YHfN₂ (No. 166) by PBEsol → lattice constant a 3.270 Å, lattice constant c 16.29 Å, density 9.756 g/cm³, mean distance to the nearest neighbour 2.289 Å
GeBi₂Se₄, two-dimensional crystal by r2SCAN+rVV10 → lattice constant a 4.049 Å, mean distance to the nearest neighbour 2.814 Å, height between the outermost atoms 10.68 Å
Mn3Fe2Pt (P3m1) by r2SCAN (remark: not the ground state) → lattice constant a 2.735 Å, lattice constant c 13.18 Å, density 9.174 g/cm³, mean distance to the nearest neighbour 2.671 Å
AuAsS (No. 29), +3% equibiaxial strain in (001) by HSE06+D3 → lattice constant a 8.277 Å, lattice constant b 5.974 Å, lattice constant c 5.593 Å, density 7.300 g/cm³, mean distance to the nearest neighbour 2.312 Å, shortest distance from As to its first shell of neighbours 2.263 Å
TaIr₇ (No. 225) by r2SCAN → lattice constant a 7.760 Å, density 21.70 g/cm³, mean distance to the nearest neighbour 2.744 Å
Sc₆Cu₄AlIn (No. 69) by r2SCAN → lattice constant a 6.571 Å, lattice constant b 6.574 Å, lattice constant c 20.41 Å, density 5.015 g/cm³, mean distance to the nearest neighbour 2.836 Å
ZrNiGe (Pnma), +2% uniaxial strain along [010] by r2SCAN → lattice constant a 6.527 Å, lattice constant b 3.958 Å, lattice constant c 7.272 Å, density 7.869 g/cm³, mean distance to the nearest neighbour 2.536 Å, shortest distance from Zr to its first shell of neighbours 2.767 Å; vs measured: ZrNiGe (Pnma): a = 6.553, b = 3.883, c = 7.36 Å (quoted from experiment, on the paper's own axes)
Sc₄In₃N₇ (No. 139) by r2SCAN → lattice constant a 3.235 Å, lattice constant c 32.13 Å, density 6.146 g/cm³, mean distance to the nearest neighbour 2.243 Å, shortest distance from Sc to its first shell of neighbours 2.209 Å, longest distance from Sc to its first shell of neighbours 2.301 Å
CsTiI3 (P63/mmc) by PBEsol → lattice constant a 8.196 Å, lattice constant c 6.290 Å, density 5.096 g/cm³, mean distance to the nearest neighbour 3.056 Å
Fr₂PdF₅ (No. 123), +1% equibiaxial strain in (001) by r2SCAN → lattice constant a 6.611 Å, lattice constant c 4.312 Å, density 5.705 g/cm³, mean distance to the nearest neighbour 2.300 Å, shortest distance from Pd to its first shell of neighbours 1.969 Å, longest distance from Pd to its first shell of neighbours 2.156 Å
TaIr₃Ga₂ (No. 123), pressurized to 5 GPa by r2SCAN → lattice constant a 2.904 Å, lattice constant c 10.09 Å, density 17.50 g/cm³, mean distance to the nearest neighbour 2.620 Å, mean distance from the Ga site to its 8 nearest neighbours 2.589 Å
Mn2Hf2CSi2 (I4/mmm), spins ferromagnetic by PBEsol → lattice constant a 3.748 Å, lattice constant c 13.27 Å, density 9.532 g/cm³, mean distance to the nearest neighbour 2.163 Å
RbKBa2P2 (P-4m2) by HSE06 → lattice constant a 5.450 Å, lattice constant c 7.705 Å, density 3.346 g/cm³, mean distance to the nearest neighbour 3.330 Å
IrAuS₄ (No. 10), +2.25% equibiaxial strain in (001) by HSE06 → lattice constant a 4.636 Å, lattice constant b 3.631 Å, lattice constant c 6.973 Å, density 7.321 g/cm³, mean distance to the nearest neighbour 2.288 Å, shortest distance from Ir to its first shell of neighbours 2.359 Å
SnCl₃Br (No. 31), pressurized to 1 GPa by HSE06+D3 → lattice constant a 7.620 Å, lattice constant b 6.635 Å, lattice constant c 6.261 Å, density 3.200 g/cm³, mean distance to the nearest neighbour 2.317 Å, shortest distance from Cl to its first shell of neighbours 2.291 Å
La4As2SbBi (P2/m), -1.2% uniaxial strain along [100] by r2SCAN → lattice constant a 7.722 Å, lattice constant b 4.526 Å, lattice constant c 7.904 Å, density 6.599 g/cm³, mean distance to the nearest neighbour 3.149 Å, shortest distance from As to its first shell of neighbours 3.104 Å
delta1-MoN by r2SCAN → lattice constant a 2.865 Å, lattice constant c 2.845 Å, density 9.026 g/cm³, mean distance to the nearest neighbour 2.182 Å; vs measured: a = 2.86, c = 2.8 Å (Bh (WC type)); MoN (phase not stated): density 9180 kg/m³
Cu4ZnHgGe2S2Se6 (Cm) by r2SCAN → lattice constant a 11.01 Å, lattice constant b 7.943 Å, lattice constant c 7.916 Å, density 5.771 g/cm³, mean distance to the nearest neighbour 2.344 Å, β of the conventional cell 90.36 °
LuNbSe₄ (No. 15), +1% equibiaxial strain in (001) by r2SCAN → lattice constant a 8.156 Å, lattice constant b 14.16 Å, lattice constant c 6.400 Å, density 6.592 g/cm³, mean distance to the nearest neighbour 2.568 Å, shortest distance from Se to its first shell of neighbours 2.442 Å
YMn2Co2 (I4/mmm), +0.5% biaxial strain in the (110) plane by r2SCAN (remark: doubtful) → lattice constant a 3.915 Å, lattice constant c 10.21 Å, density 6.723 g/cm³, mean distance to the nearest neighbour 2.438 Å, shortest distance from Y to its first shell of neighbours 2.962 Å, longest distance from Y to its first shell of neighbours 3.216 Å
CsIn₃ (No. 119), [001] axis strained uniaxially by -1.5% by HSE06 → lattice constant a 7.178 Å, lattice constant c 16.69 Å, density 5.530 g/cm³, mean distance to the nearest neighbour 3.170 Å, shortest distance from Cs to its first shell of neighbours 3.967 Å, longest distance from Cs to its first shell of neighbours 4.647 Å; vs measured: unstrained CsIn3 (I-4m2): a = 7.047, c = 16.803 Å (diffraction)
CaRh3Ge2 (P6/mmm), -3% uniaxial strain along [0001] by r2SCAN → lattice constant a 5.701 Å, lattice constant c 3.605 Å, density 8.084 g/cm³, mean distance to the nearest neighbour 2.583 Å, shortest distance from Ca to its first shell of neighbours 3.292 Å, longest distance from Ca to its first shell of neighbours 3.605 Å
BaPt₃Cu₂ (No. 191) by r2SCAN → lattice constant a 5.517 Å, lattice constant c 4.105 Å, density 13.04 g/cm³, mean distance to the nearest neighbour 2.696 Å
NaScAg2Cl6 (R3) by HSE06 → lattice constant a 6.831 Å, lattice constant c 18.24 Å, density 3.354 g/cm³, mean distance to the nearest neighbour 2.557 Å, shortest distance from Sc to its first shell of neighbours 2.499 Å, longest distance from Sc to its first shell of neighbours 2.506 Å